Calculated properties

Task: estimate the SOGGA result for the In_Sn defect in La3RhAl3Sn2 (P31m) (substitution level 1/6) (remark: doubtful: it includes the strain energy of another functional's geometry).
Answer: substitution energy E_sub 0.8 eV

Task: estimate the HISS result for a (10-10)-oriented surface of Sc3Pt3CuGe2 (P-62m) (22.7 Å thick film).
Answer: near-Fermi-level density of states (DOS, window half-width ≈ 0.2 eV) 0.358 states/eV per atom

Q: What does r2SCAN+SOC give for the B_C defect in Ti4InSiC2 (P-6m2) (substitution level 1/8)?
A: The near-Fermi-level density of states (DOS, window half-width ≈ 0.4 eV) is 0.370 states/eV per atom.

Task: estimate the HSE06 result for the Ge_Al defect in VAl12 (Im-3) (substitution level 1/24).
Answer: substitution energy E_sub 0.0 eV

In the lab, TiS2 (P-3m1) shows a band gap of 0.3 eV (give or take 0.1, an indirect gap, at an unstated temperature, by angle-resolved photoemission, on a nearly stoichiometric sample).
Q: What does r2SCAN+D3(BJ) give for the Se_Ti defect in 1T-TiS2 (substitution level 1/9)?
A: The calculated widest band gap in the vicinity of the Fermi level is 0.453 eV and the calculated energy gap between occupied and unoccupied states is 0.453 eV.

Q: What does r2SCAN give for Ti2V2Si3 (C2/m)?
A: The enthalpy of formation is -0.5 eV per atom.

Task: estimate the r2SCAN result for the Co_Ni defect (next to 9 Ni and 3 Pd) in PdNi5 (P-62m) (substitution level 1/30).
Answer: cell length a 4.356 Å, unit-cell parameter c 4.152 Å, average bond length at the dopant site (12 nearest neighbors) 2.507 Å and change in cell volume per atom -0.058 %

Task: estimate the r2SCAN result for a (100)-oriented surface of InAl4P2As3 (Imm2) (8.0 Å thick film).
Answer: calculated Eg^dir 1.700 eV

Q: What does HSE06 give for Ba2Sc2CuAgSe6 (Pm)?
A: The calculated energy gap is 1.4 eV.

Task: estimate the PET-OMAD-S (machine-learned potential) result for Cd2SnGeAs4 (P-42m).
Answer: mixing energy relative to CdGeAs2 and CdSnAs2 in the P-4m2 structure 0.870 meV per atom

Measurements on undoped Ba2ZrTiO6 (alloy, Pm-3m) find a band gap of 3.3 eV (diffuse reflectance).
Q: What does PBEsol give for the In_Ti defect in Ba2ZrTiO6 (Fm-3m) (substitution level 1/4) (remark: doubtful)?
A: The calculated widest band gap in the vicinity of the Fermi level is 2.296 eV.

Q: What does HSE06+D3 give for a sheet of Lu2CCl2 (R-3m) (1L)?
A: The ionisation energy is 6.2 eV.